Computed values

crystal, symmetry, case, lab value, method, result
YAl2C2, "P-3m1, trigonal", -, -, r2SCAN meta-GGA, formation energy per atom -0.14 eV atom⁻¹
Lu2Ir2Al, "Immm, orthorhombic", "wavelength: 633, thickness: 10", -, r²SCAN+rVV10, minimum ħω_p over polarizations 2.86 eV; median-to-maximum ratio of the plasma frequencies along the three principal axes 0.55; R(633 nm) 50 %; −ε1/ε2 at 633 nm 0.00; CIELAB lightness 73; a* 2
CuSH, "R3m, rhombohedral", -, -, r²SCAN+rVV10, theoretical density 3.86 g/cm³; signed distance to the hull of all other phases (positive above) 84 meV per atom; cohesion energy 3.30 eV atom⁻¹
CaCuF4, "I4/mcm, tetragonal", -, volume 12.43 Å³/atom (diffraction), r²SCAN+rVV10, average volume per atom 12.3 Å^3/atom
ZrSb, "P2_13, cubic", -, -, DFT (PBEsol), bulk resistivity at room temperature 20.1 μΩ·cm
LiUCl6, "R-3, rhombohedral", -, -, r²SCAN+rVV10, formation energy per atom -2.04 eV atom⁻¹
Y2Os, I4/mmm, -, -, DFT (PBEsol), bulk resistivity at room temperature 10.6 μΩ·cm
La2YBi3Te2, "I4/mmm, tetragonal", "wavelength: 633, thickness: 10", -, "r²SCAN, for the best-conducting or the mean polarisation", Epl of the lowest plasmon mode (best-conducting or average polarization) 13.99 eV